Calculated properties

crystal, symmetry, case, functional, result, measured
HfZr2Ti2O10, R3m, at 10 GPa, r2SCAN, lattice parameter a 3.498 Å; cell length c 41.97 Å; crystal density 6.909 g/cm³; mean nearest-neighbour distance 2.076 Å; minimum first-shell coordination distance d_min of Ti 1.949 Å; maximum distance from Ti to its first-shell neighbors 2.109 Å, -
PdSn, Pnma, -, r2SCAN, lattice parameter a 6.148 Å; length of lattice vector b 3.915 Å; cell length c 6.488 Å; crystal density 9.575 g/cm³; mean nearest-neighbour distance 2.668 Å; minimum first-shell coordination distance d_min of Sn 2.668 Å, "a = 6.13, b = 3.87, c = 6.32 Å (diffraction, on the paper's own axes)"
rhombohedral S, R-3, -, HSE06+D3, lattice parameter a 10.91 Å; crystal density 2.050 g/cm³; mean nearest-neighbour distance 2.044 Å; minimum first-shell coordination distance d_min of S 2.044 Å; maximum distance from S to its first-shell neighbors 2.044 Å, "a = 10.818, c = 4.28 Å (rhombohedral S6, hexagonal axes), density 2.14 g/cm³ (epsilon rhombohedral (S6 rings))"
Co6 Cu1 Ti5, #71, uniaxial strain ε = -1.5% along [001], r2SCAN, lattice parameter a 4.048 Å; length of lattice vector b 6.183 Å; cell length c 11.86 Å; crystal density 7.343 g/cm³; mean nearest-neighbour distance 2.465 Å; minimum first-shell coordination distance d_min of Ti 2.445 Å, -